{"compound": "trigonal In₃CuNi", "space_group": "P3m1, trigonal", "system": "-0.5% uniaxial deformation along [11̄00]", "method": "PET-OMat-S (machine-learned potential)", "volume per atom [Å^3/atom]": 18.9}
{"compound": "monoclinic VCd₂AsO₇", "space_group": "C2/m, monoclinic", "system": "C2/m-ordered, unlike-pair fraction 100%", "method": "LDA", "volume per atom [Å^3/atom]": 13.4}
{"compound": "hexagonal Ge₃Si", "space_group": "P6₃mc, hexagonal", "method": "PET-OMat-S (machine-learned potential)", "volume per atom [Å^3/atom]": 22.9}
{"compound": "rhombohedral BiNbLi₂O₆", "space_group": "R3̄, rhombohedral", "method": "PBE", "volume per atom [Å^3/atom]": 11.6}
{"compound": "orthorhombic Cd₃Mg₂Te₅", "space_group": "Imm2, orthorhombic", "method": "PBE", "remark": "doubtful: the cell isn't fully relaxed", "volume per atom [Å^3/atom]": 36.0}
{"compound": "monoclinic TiZr₃O₆Se₂", "space_group": "Pm, monoclinic", "system": "at a pressure of 6 GPa", "method": "r²SCAN", "volume per atom [Å^3/atom]": 14.3}
{"compound": "monoclinic Zn₂Sn₂SSe₃", "space_group": "Pm, monoclinic", "system": "at a pressure of 2 GPa", "method": "LDA", "volume per atom [Å^3/atom]": 22.8}
{"compound": "orthorhombic Bi₂Na₂S₃Se", "space_group": "Imm2, orthorhombic", "method": "MACE-MPA-0 (machine-learned potential)", "volume per atom [Å^3/atom]": 24.9}
{"compound": "WGeSi", "space_group": "Cm", "system": "+1% uniaxial strain along [010]", "method": "MACE-MPA-0 (machine-learned potential)", "volume per atom [Å^3/atom]": 14.5}
{"compound": "monoclinic Al₄ZrBaGe₄", "space_group": "P2/m, monoclinic", "system": "-1.5% biaxial strain parallel to (001)", "method": "PBE", "volume per atom [Å^3/atom]": 21.9}
{"compound": "tetragonal Zn₂Au", "space_group": "I4/mmm, tetragonal", "system": "+2.25% uniaxial deformation along [110]", "method": "PBEsol", "volume per atom [Å^3/atom]": 15.1}
{"compound": "trigonal Na₆S₅O", "space_group": "P31m, trigonal", "method": "r²SCAN", "volume per atom [Å^3/atom]": 21.0}
{"compound": "Sc2BiFeO6", "space_group": "R3", "system": "+1.5% biaxial strain in the (11-20) plane", "method": "PET-OMat-S (machine-learned potential)", "volume per atom [Å^3/atom]": 12.7}
{"compound": "Sn2Ge5Si", "space_group": "P3m1", "system": "+0.75% uniaxial strain along [0001]", "method": "GFN1-xTB (tight binding)", "volume per atom [Å^3/atom]": 26.0}
{"compound": "monoclinic Sn₂Sb₂Se₅", "space_group": "Cm, monoclinic", "system": "+0.8% biaxial strain parallel to (001)", "method": "PET-OMat-S (machine-learned potential)", "volume per atom [Å^3/atom]": 29.7}
{"compound": "monoclinic SnSi₇", "space_group": "Pm, monoclinic", "method": "GFN1-xTB (tight binding)", "volume per atom [Å^3/atom]": 23.0}
{"compound": "Sn2Si3", "space_group": "C2/m", "method": "PBEsol", "volume per atom [Å^3/atom]": 25.1}
{"compound": "InGa3Se2S2", "space_group": "P3m1", "system": "-2.25% biaxial strain in the (0001) plane", "method": "optB88-vdW", "volume per atom [Å^3/atom]": 24.7}
{"compound": "LaCuTi2O6", "space_group": "P4/mmm", "method": "PBE", "volume per atom [Å^3/atom]": 11.8}
{"compound": "ε-Fe", "system": "+1% biaxial strain parallel to (0001)", "method": "PBEsol", "volume per atom [Å^3/atom]": 9.9, "experiment": "unstrained Fe (Im-3m): volume = 11.84 Å³/atom (diffraction)"}
{"compound": "orthorhombic Li₃PSeS₃", "space_group": "Ama2, orthorhombic", "method": "MACE-MPA-0+D3(BJ) (machine-learned potential)", "volume per atom [Å^3/atom]": 19.2}
{"compound": "cubic NbLaBa₂O₆", "space_group": "Fm3̄m, cubic", "method": "PBE", "volume per atom [Å^3/atom]": 16.7, "experiment": "NbLaBa2O6 (C2/m): volume = 15.61 Å³/atom (300 K, diffraction)"}
{"compound": "MgBa2Ca2Pd3O8", "space_group": "P4/mmm", "method": "MACE-MPA-0 (machine-learned potential)", "volume per atom [Å^3/atom]": 16.3}
{"compound": "trigonal Ga₂InN₃", "space_group": "P3m1, trigonal", "system": "+1% biaxial strain parallel to (0001)", "method": "PET-OMAD-S+D3(BJ) (machine-learned potential)", "volume per atom [Å^3/atom]": 12.7}
{"compound": "orthorhombic VWC₂", "space_group": "Pmm2, orthorhombic", "method": "revPBE", "volume per atom [Å^3/atom]": 10.1}
{"compound": "rhombohedral Fe₄Zr₅As₄", "space_group": "R3m, rhombohedral", "method": "PBE", "volume per atom [Å^3/atom]": 17.2}
{"compound": "wurtzite AlP", "system": "-2.4% biaxial strain parallel to (112̄0)", "method": "MACE-MPA-0+D3(BJ) (machine-learned potential)", "volume per atom [Å^3/atom]": 19.7}
{"compound": "rhombohedral Ge₂SSe", "space_group": "R3̄m, rhombohedral", "method": "PET-OMat-S (machine-learned potential)", "volume per atom [Å^3/atom]": 21.4}
{"compound": "CsCl-type CsBr", "system": "at a pressure of 3 GPa", "method": "PBEsol+D3", "volume per atom [Å^3/atom]": 33.1}
{"compound": "hexagonal Ag₅Sr", "space_group": "P6/mmm, hexagonal", "method": "AM05", "volume per atom [Å^3/atom]": 21.1, "experiment": "volume = 21.47 Å³/atom (diffraction)"}
{"compound": "vacancy-ordered double perovskite SnRb₂Cl₆", "space_group": "Fm3̄m, cubic", "method": "PBEsol", "volume per atom [Å^3/atom]": 28.4, "experiment": "volume = 28.94 Å³/atom (diffraction)"}
{"compound": "PbSi5C4Ge2", "space_group": "R3", "method": "MACE-MPA-0 (machine-learned potential)", "volume per atom [Å^3/atom]": 14.9}